Calculated properties

Q: What does DFT-HSE06 give for La2ScInO6 [P2_1/c] (6 GPa)?
A: The lattice parameter a is 8.071 Å, the cell parameter along the b axis is 5.630 Å, the c lattice constant is 5.797 Å, the ρ_calc is 6.728 g cm⁻³, the mean NN distance is 2.146 Å and the shortest La–neighbor distance in the first coordination shell is 2.354 Å.

Task: estimate the DFT-PBEsol result for CuAuAgIn [I-4m2] (6 GPa).
Answer: lattice parameter a 4.635 Å, c lattice constant 5.897 Å, ρ_calc 12.67 g cm⁻³, mean NN distance 2.747 Å and mean bond length between the Cu site and its 14 nearest neighbours 2.927 Å

Q: What does DFT-r2SCAN give for C15 TiCr2 (12 GPa)?
A: The lattice parameter a is 6.694 Å, the ρ_calc is 6.725 g cm⁻³, the mean NN distance is 2.503 Å, the shortest Ti–neighbor distance in the first coordination shell is 2.775 Å, the longest center-to-vertex distance in the Ti coordination polyhedron is 2.899 Å and the relative volume change is -4.926 %.
Experimentally, TiCr2 (C15 Cu2Mg type, Fd-3m) at ambient pressure has a = 6.943 Å (low-temperature phase).

Q: What does DFT-r2SCAN give for Au6Sn5 [C2/c] (biaxially strained by -0.75% in the (001) plane)?
A: The lattice parameter a is 12.05 Å, the cell parameter along the b axis is 7.642 Å, the c lattice constant is 10.91 Å, the ρ_calc is 11.85 g cm⁻³, the mean NN distance is 2.763 Å and the shortest Sn–neighbor distance in the first coordination shell is 2.711 Å.

Q: What does r2SCAN+rVV10 give for Pt2Te2Se3S5 [P1]?
A: The lattice parameter a is 6.165 Å, the cell parameter along the b axis is 7.410 Å, the c lattice constant is 7.411 Å, the ρ_calc is 6.292 g cm⁻³, the mean NN distance is 2.479 Å and the shortest Pt–neighbor distance in the first coordination shell is 2.394 Å.

Q: What does DFT-r2SCAN give for Rb3KCu2Sb2 [Pm] (-2.4% strain applied along the [100] axis)?
A: The lattice parameter a is 6.384 Å, the cell parameter along the b axis is 6.514 Å, the c lattice constant is 7.139 Å, the ρ_calc is 3.925 g cm⁻³, the mean NN distance is 3.055 Å and the shortest K–neighbor distance in the first coordination shell is 3.617 Å.

Q: What does DFT-r2SCAN give for Pd2AuTl [P42/mmc]?
A: The lattice parameter a is 6.753 Å, the c lattice constant is 6.122 Å, the ρ_calc is 14.61 g cm⁻³ and the mean NN distance is 2.830 Å.

Q: What does DFT-r2SCAN give for BaAgN [C2/c] (-1.2% strain applied along the [010] axis)?
A: The lattice parameter a is 15.35 Å, the cell parameter along the b axis is 5.755 Å, the c lattice constant is 9.545 Å, the ρ_calc is 6.324 g cm⁻³, the mean NN distance is 2.321 Å and the shortest Ba–neighbor distance in the first coordination shell is 2.763 Å.

Q: What does DFT-HSE06 give for AuAgCl6 [P312] (0.5 GPa)?
A: The lattice parameter a is 6.193 Å, the c lattice constant is 5.866 Å, the ρ_calc is 4.411 g cm⁻³, the mean NN distance is 2.381 Å, the shortest Ag–neighbor distance in the first coordination shell is 2.702 Å and the longest center-to-vertex distance in the Ag coordination polyhedron is 2.702 Å.

Q: What does DFT-r2SCAN give for Pb3GeO8 [P2] (biaxially strained by -4.5% in the (001) plane)?
A: The lattice parameter a is 4.641 Å, the cell parameter along the b axis is 5.584 Å, the c lattice constant is 5.547 Å, the ρ_calc is 9.508 g cm⁻³, the mean NN distance is 1.976 Å and the shortest O–neighbor distance in the first coordination shell is 1.853 Å.

Q: What does DFT-r2SCAN give for Zr4SnC2Se [P-6m2] (biaxially strained by -2.25% in the (0001) plane)?
A: The lattice parameter a is 3.352 Å, the c lattice constant is 13.82 Å, the ρ_calc is 7.239 g cm⁻³, the mean NN distance is 2.462 Å, the shortest Zr–neighbor distance in the first coordination shell is 2.301 Å and the longest center-to-vertex distance in the Zr coordination polyhedron is 2.310 Å.

Task: estimate the DFT-HSE06 result for Ag5PO4F2 [Amm2] (+1.5% strain applied along the [100] axis).
Answer: lattice parameter a 6.911 Å, cell parameter along the b axis 9.118 Å, c lattice constant 5.545 Å, ρ_calc 6.390 g cm⁻³, mean NN distance 1.998 Å and shortest F–neighbor distance in the first coordination shell 2.326 Å

Q: What does DFT-HSE06 give for LuAgO2 [P6_3/mmc]?
A: The lattice parameter a is 3.435 Å, the c lattice constant is 12.45 Å, the ρ_calc is 8.215 g cm⁻³, the mean NN distance is 2.110 Å, the shortest Lu–neighbor distance in the first coordination shell is 2.243 Å and the longest center-to-vertex distance in the Lu coordination polyhedron is 2.243 Å.

Task: estimate the DFT-PBEsol result for BaFePtP2 [F222].
Answer: lattice parameter a 5.561 Å, cell parameter along the b axis 5.562 Å, c lattice constant 12.27 Å, ρ_calc 7.878 g cm⁻³, mean NN distance 2.521 Å and shortest Ba–neighbor distance in the first coordination shell 3.334 Å

Task: estimate the DFT-HSE06 result for Mg2SbAs3 [Cmc21] (at 1.5 GPa).
Answer: lattice parameter a 12.76 Å, cell parameter along the b axis 7.305 Å, c lattice constant 6.887 Å, ρ_calc 4.089 g cm⁻³, mean NN distance 2.556 Å and shortest Sb–neighbor distance in the first coordination shell 2.525 Å

Task: estimate the DFT-r2SCAN result for vanadium(IV) oxide (VO2) [P2_1/c].
Answer: lattice parameter a 4.739 Å, cell parameter along the b axis 4.791 Å, c lattice constant 4.941 Å, ρ_calc 5.007 g cm⁻³, mean NN distance 1.913 Å and β angle of the conventional unit cell 101.2 deg
In experiments on it, a = 5.753, b = 4.526, c = 5.383 Å (monoclinic M (insulating), powder XRD, on the paper's own axes) and the density is 4.65 g/cm³.

Q: What does DFT-r2SCAN give for Ti5Pb3 [P6_3/mcm] (+2.4% strain applied along the [0001] axis)?
A: The lattice parameter a is 8.143 Å, the c lattice constant is 5.660 Å, the ρ_calc is 8.798 g cm⁻³, the mean NN distance is 2.792 Å, the shortest Pb–neighbor distance in the first coordination shell is 2.779 Å and the longest center-to-vertex distance in the Pb coordination polyhedron is 3.352 Å.

Q: What does DFT-PBEsol give for MnFe3PtNi [Pmm2] (2.5 GPa) (remark: doubtful)?
A: The lattice parameter a is 2.550 Å, the cell parameter along the b axis is 3.571 Å, the c lattice constant is 7.593 Å, the ρ_calc is 11.44 g cm⁻³, the mean NN distance is 2.439 Å and the shortest Pt–neighbor distance in the first coordination shell is 2.550 Å.

Q: What does HSE06+D3 give for C6H4F8N2O6 [P-1] (-1.5% strain applied along the [100] axis)?
A: The lattice parameter a is 4.942 Å, the cell parameter along the b axis is 6.346 Å, the c lattice constant is 8.996 Å, the ρ_calc is 2.112 g cm⁻³, the mean NN distance is 1.260 Å and the shortest O–neighbor distance in the first coordination shell is 1.199 Å.

Q: What does DFT-HSE06 give for In2Al2BP5 [Cm] (biaxially strained by +1.2% in the (010) plane)?
A: The lattice parameter a is 12.78 Å, the cell parameter along the b axis is 3.786 Å, the c lattice constant is 9.621 Å, the ρ_calc is 3.633 g cm⁻³, the mean NN distance is 2.264 Å and the shortest B–neighbor distance in the first coordination shell is 1.999 Å.

Task: estimate the DFT-r2SCAN result for cubic stannous telluride.
Answer: lattice parameter a 6.376 Å, ρ_calc 6.313 g cm⁻³, mean NN distance 3.188 Å, shortest Te–neighbor distance in the first coordination shell 3.188 Å and longest center-to-vertex distance in the Te coordination polyhedron 3.188 Å
In the lab, it shows a = 6.31 Å (rocksalt) and a density of 6.43 g/cm³ (NaCl type).

Q: What does r2SCAN+rVV10 give for ordered GeSe0.5Te0.5 [Pmn2_1] (biaxially strained by -1.2% in the (010) plane)?
A: The lattice parameter a is 3.928 Å, the cell parameter along the b axis is 11.48 Å, the c lattice constant is 4.567 Å, the ρ_calc is 5.675 g cm⁻³, the mean NN distance is 2.633 Å and the shortest Ge–neighbor distance in the first coordination shell is 2.542 Å.

Q: What does DFT-r2SCAN give for kyanite (Al2SiO5) (-1.6% strain applied along the [100] axis)?
A: The lattice parameter a is 5.479 Å, the cell parameter along the b axis is 7.130 Å, the c lattice constant is 7.884 Å, the ρ_calc is 3.708 g cm⁻³, the mean NN distance is 1.717 Å and the shortest O–neighbor distance in the first coordination shell is 1.619 Å.
Experiment gives Al2SiO5 (P-1) a = 7.12, b = 7.848, c = 5.574 Å (single crystal, single-crystal X-ray diffraction, on the paper's own axes). Experiment gives unstrained Al2SiO5 (kyanite, P-1) a density of 3.68 g/cm³ (298 K).

Q: What does DFT-r2SCAN give for Y3Lu3Ta2O14 [C2]?
A: The lattice parameter a is 10.42 Å, the cell parameter along the b axis is 7.476 Å, the c lattice constant is 7.384 Å, the ρ_calc is 7.952 g cm⁻³, the mean NN distance is 2.085 Å and the β angle of the conventional unit cell is 90.04 deg.

Q: What does DFT-HSE06 give for NaCdI3 [R-3] (-1% biaxial strain in the (0001) plane)?
A: The lattice parameter a is 7.637 Å, the c lattice constant is 21.86 Å, the ρ_calc is 4.657 g cm⁻³, the mean NN distance is 3.017 Å, the shortest Cd–neighbor distance in the first coordination shell is 2.981 Å and the longest center-to-vertex distance in the Cd coordination polyhedron is 3.029 Å.

Task: estimate the DFT-r2SCAN result for V5MnSi2 [P-4m2] (-0.75% uniaxial strain along [001]).
Answer: lattice parameter a 4.621 Å, c lattice constant 4.599 Å, ρ_calc 6.184 g cm⁻³, mean NN distance 2.369 Å, shortest Mn–neighbor distance in the first coordination shell 2.300 Å and longest center-to-vertex distance in the Mn coordination polyhedron 2.828 Å

Task: estimate the DFT-HSE06 result for BaSr2AlO4F [I4/mcm].
Answer: lattice parameter a 6.902 Å, c lattice constant 11.20 Å, ρ_calc 5.261 g cm⁻³, mean NN distance 2.139 Å, shortest F–neighbor distance in the first coordination shell 2.565 Å and longest center-to-vertex distance in the F coordination polyhedron 3.136 Å

Q: What does DFT-r2SCAN give for CrSi2-type WAl2 (6 GPa)?
A: The lattice parameter a is 4.774 Å, the c lattice constant is 6.696 Å, the ρ_calc is 8.965 g cm⁻³, the mean NN distance is 2.620 Å, the shortest Al–neighbor distance in the first coordination shell is 2.620 Å and the longest center-to-vertex distance in the Al coordination polyhedron is 2.778 Å.
As measured, WAl2 (P6422) at ambient pressure has a = 4.742, c = 6.606 Å (X-ray diffraction).

Q: What does r2SCAN+D3(BJ) give for ScInSeTe2 [R-3m] (R-3m atomic arrangement with 0% mixed pairs)?
A: The lattice parameter a is 4.063 Å, the c lattice constant is 59.79 Å, the ρ_calc is 5.758 g cm⁻³ and the mean NN distance is 2.851 Å.

Q: What does DFT-PBEsol give for CoNi5O8 [F-43m] (-1% biaxial strain in the (111) plane) (remark: doubtful)?
A: The lattice parameter a is 8.014 Å, the ρ_calc is 6.202 g cm⁻³, the mean NN distance is 1.879 Å, the shortest Ni–neighbor distance in the first coordination shell is 1.866 Å, the longest center-to-vertex distance in the Ni coordination polyhedron is 1.941 Å and the relative change in the (111) interplanar spacing is 1.067 %.

Task: estimate the DFT-r2SCAN result for orthorhombic calcium zirconium trioxide [Pnma] (-0.8% strain applied along the [010] axis).
Answer: lattice parameter a 5.789 Å, cell parameter along the b axis 7.958 Å, c lattice constant 5.600 Å, ρ_calc 4.616 g cm⁻³, mean NN distance 2.144 Å and shortest O–neighbor distance in the first coordination shell 2.094 Å
Experiment gives CaZrO3 (Pnma) a = 5.761, b = 8.021, c = 5.594 Å (on the paper's own axes). Experiment gives unstrained CaZrO3 (perovskite type, Pnma) a density of 4.621 g/cm³ (X-ray cell volume).

Task: estimate the DFT-r2SCAN result for TaHf7N4 [P3m1] (biaxially strained by +0.8% in the (0001) plane).
Answer: lattice parameter a 3.227 Å, c lattice constant 20.42 Å, ρ_calc 13.40 g cm⁻³, mean NN distance 2.253 Å, shortest N–neighbor distance in the first coordination shell 2.217 Å and longest center-to-vertex distance in the N coordination polyhedron 2.278 Å